First-principles data

[r²SCAN+U] rhombohedral NiCoMn2O6 (R3): volume = 9.6 Å³ per atom
[r²SCAN+U] RbCrZrF7 (Cmcm) (remark: the magnetic order is undecided): net magnetic moment = 0.00 μB per atom
[r²SCAN+U] tetragonal KFeI4 (P4/nbm): largest atomic moment = 3.84 μB, magnetisation = 0.00 T, lead of parallel spins over the best other order = -20 meV per magnetic atom
[DFT-r2SCAN] V3Re2Os2Al (R-3m): bulk modulus = 295 GPa
[DFT-PBE] MnP-type PdSi: volume = 15.1 Å³ per atom [lab value: volume = 14.65 Å³/atom (diffraction)]
[DFT-PBE] orthorhombic Ca2MnO3Br (Cmcm): volume = 15.6 Å³ per atom
[DFT-r2SCAN] monoclinic Be2AlF7 (C2/m): calculated least direct gap = 9.07 eV
[r²SCAN+rVV10] trigonal Eu3BrCl5 (P3m1): largest atomic moment = 6.90 μB, magnetisation = 0.97 T, lead of parallel spins over the best other order = 1 meV per magnetic atom